First-principles data

| Formula | Space group | Functional | Remark | ΔH<sub>f</sub> [eV per atom] | expt. |
|---|---|---|---|---|---|
| HgI<sub>2</sub>Br | P1 | r2SCAN+D3(BJ) | - | -0.57 | - |
| Na<sub>2</sub>ZnSnS<sub>4</sub> | I-42m | HSE06 | - | -0.91 | - |
| InGa<sub>5</sub>TlSb<sub>7</sub> | R3m | r2SCAN | - | -0.16 | - |
| Cs<sub>4</sub>Ag<sub>2</sub>TaNbSe<sub>8</sub> | F222 | r2SCAN | - | -1.15 | - |
| AgTlTe | P4/nmm | PBEsol | - | -0.16 | AgTlTe (Pnma): formation enthalpy -63.59 kJ/mol, or -0.2197 eV/atom (298 K, EMF) |
| KLa2FeO6 | R-3 | r2SCAN | - | -2.54 | - |
| ReFeB2 | Amm2 | BLYP | doubtful: it includes the strain energy of another functional's geometry | -0.08 | - |
| MoInOCl<sub>4</sub> | C2 | LDA | doubtful | -1.32 | - |
| In<sub>2</sub>Sc<sub>3</sub>P<sub>2</sub>N<sub>3</sub> | C2/m | r2SCAN | - | -0.92 | - |
| BaLaZn<sub>2</sub>Sb<sub>2</sub> | P-3m1 | rSCAN | doubtful: it includes the strain energy of another functional's geometry | -0.81 | - |
| Mg<sub>3</sub>BeN<sub>2</sub>O | P4/mmm | RPA@r2SCAN | - | -1.51 | - |
| HgB<sub>2</sub>C<sub>8</sub>P<sub>8</sub> | P-3m1 | rVV10 | - | 0.98 | - |
| V4Ga2CN | P-3m1 | r2SCAN | - | -0.74 | - |
| K4Li4SeSTe2 | No. 107 | WC | - | -1.14 | - |
| RbKLiBi | P2<sub>1</sub>/m | r2SCAN | - | -0.55 | - |
| Co<sub>2</sub>Al<sub>3</sub>RuCu<sub>2</sub> | I4mm | optB86b-vdW | doubtful: it includes the strain energy of another functional's geometry | -0.22 | - |